Within HSE06, GdScO3 in Pnma (+1% uniaxial strain along [100]) is found to have an average volume per atom of 12.5 Å³/atom. Experimentally, unstrained GdScO3 (Pnma) has a volume of 12.47 Å³/atom (diffraction).
LuCuOS in R-3m was studied in PBEsol, where its average volume per atom equals 14.4 Å³/atom.
Y₂Zn₆In in P3̄m1 was studied in PBEsol, where its heat of formation equals -0.32 eV per atom.
Within PBEsol, EuNiZnAl₂ in I4mm is found to have an average volume per atom of 17.8 Å³/atom.